Calculated properties

| formula | space group | case | functional | directionally averaged lattice thermal conductivity κ_L at 300 K from the r2SCAN phonon BTE [W/(m K)] | κ_lat along the lowest-conductivity axis (T = 300 K, BTE, r²SCAN) [W/(m K)] | r2SCAN Boltzmann-transport lattice thermal conductivity anisotropy (highest/lowest direction) at 300 K | mean fractional phonon linewidth at T = 300 K from r²SCAN Boltzmann transport calculations [%] | coherence fraction κ_C/(κ_P + κ_C) at 300 K from r2SCAN BTE calculations [%] | average lattice thermal conductivity at 300 K for a grain size of 5 nm (BTE, r2SCAN) [W/(m K)] | measured |
|---|---|---|---|---|---|---|---|---|---|---|
| rutile germania | P42/mnm, no. 136 | temperature: 300, grain: 5 | Boltzmann equation in r2SCAN | 46.77 | 39.05 | 1.59 | 0.86 | 0.56 | 6.74 | GeO2 (P42/mnm): thermal conductivity 52.9 W/(m K) (film, 1100 nm, along c, 300 K, time-domain thermoreflectance) |